First-principles data

MACE-MPA-0 (machine-learned potential) gives Ta8CoSi3 [P422] an average volume per atom of 16.0 Å³ per atom.

MN15-L gives CdAlSbSe [R3m] a hole eff. mass (directional harmonic avg.) of 0.250 mₑ.

PET-OMat-S+D3(BJ) (machine-learned potential) predicts that Cd4Zn3S5Te2 [R3m] (+1% biaxial strain in (0001), no Poisson relaxation) (remark: without LO-TO splitting) has a maximum zone-center phonon frequency (no LO-TO splitting) of 315 1/cm.

r2SCAN meta-GGA predicts that Nb2PbC [P6_3/mmc] has a DOS near EF (about ±0.2 eV) of 0.429 states/eV per atom.

r²SCAN+SOC gives MoRuCu [I4mm] a ΔEf of 0.16 eV per atom.

PET-OMat-S (machine-learned potential) predicts that Rh7Ga [Fm-3m] has an average volume per atom of 14.0 Å³ per atom.

DFT-LDA predicts that Ti5Rh4Al [P4/mmm] has a DOS near EF (about ±0.2 eV) of 1.185 states/eV per atom.

HSE06 hybrid DFT predicts that elemental ruthenium (+3% [11-20] uniaxial strain) has a lowest optical-branch frequency at the BZ center (negative for an imaginary mode) of 212.5 1/cm.

HSE06 hybrid DFT predicts that carborundum [P-6m2] (+1% uniaxial deformation along [11-20], cell otherwise fixed) has a calculated minimum direct band gap of 2.750 eV. Experiment gives unstrained SiC (cubic, F-43m) a smallest direct gap of 6.0 eV (300 K).

GGA-PBEsol predicts that Nb2Pt3 [I4/mmm] has a DOS near EF (about ±0.2 eV) of 0.975 states/eV per atom.

DFT-LDA predicts that MgCo2Al3 [P4/mmm] has a DOS near EF (about ±0.2 eV) of 0.495 states/eV per atom.

r²SCAN+D3(BJ)-ATM predicts that Zr2SSe2Te [Cm] (-1.5% uniaxial strain along [010], other dimensions held) has a calculated E_gap of 0.00 eV.

rMS-RPBEl predicts that magnesium tin nitride [P3m1] has a calculated E_gap of 0.00 eV. In the lab, MgSnN2 (alloy, Fm-3m) shows a band gap of 2.3 eV.

GGA-PBEsol predicts that Y3ScC2Se2 [P3m1] (remark: without LO-TO splitting) has a maximum zone-center phonon frequency (no LO-TO splitting) of 530 1/cm.

r²SCAN+D3(BJ) gives LiSe3S5 [P1] an arithmetic mean of the Voigt and Reuss shear moduli of 10.80 GPa, a Young's modulus (Voigt–Reuss–Hill average) of 28.03 GPa, a highest Γ-point phonon frequency of the simulation cell of 652.4 1/cm, an alloy formation enthalpy from the C2/m parent compounds LiSe8 and LiS8 of 12.84 meV atom⁻¹ and a Poisson's ratio from the Hill-averaged bulk and shear moduli of 0.297.

r²SCAN+D3(BJ) gives Ba2Al2O5 [I-42m] a ΔEf of -3.10 eV per atom.

r²SCAN+rVV10 predicts that V2Co3 [I4/mmm] (remark: doubtful: it includes the strain energy of another functional's geometry) has a ΔEf of -0.04 eV per atom.

GGA-PBEsol gives Ti2RhPtGa2 [P-6m2] (biaxial ε∥ = +0.8%, (0001) plane) (remark: without LO-TO splitting) a maximum zone-center phonon frequency (no LO-TO splitting) of 300 1/cm.

GGA-PBEsol predicts that Nb4W [I4/m] (-0.75% biaxial strain in the (001) plane) has an average volume per atom of 17.0 Å³ per atom.

SevenNet-0 (machine-learned potential) gives CuPdAg4 [Pmmm] a compression modulus of 98 GPa.

SevenNet-0 (machine-learned potential) gives Zr3RhPd2Al3 [P-62m] (remark: doubtful: it relaxed to a cell whose proportions differ from the given one's by over 8%; without LO-TO splitting) a maximum zone-center phonon frequency (no LO-TO splitting) of 287 1/cm.

GGA-PBEsol predicts that Ba2Au3Ga [Pmm2] has a ΔEf of -0.65 eV per atom.

HSE06 hybrid DFT gives HgZn2SeTe2 [Imm2] a lowest optical-branch frequency at the BZ center (negative for an imaginary mode) of 31.10 1/cm.

PET-OMAD-S (machine-learned potential) predicts that Be2ZnHgS4 [P-42m] (+1% biaxial strain in the (001) plane, other dimensions held) has a lowest optical-branch frequency at the BZ center (negative for an imaginary mode) of 68.85 1/cm.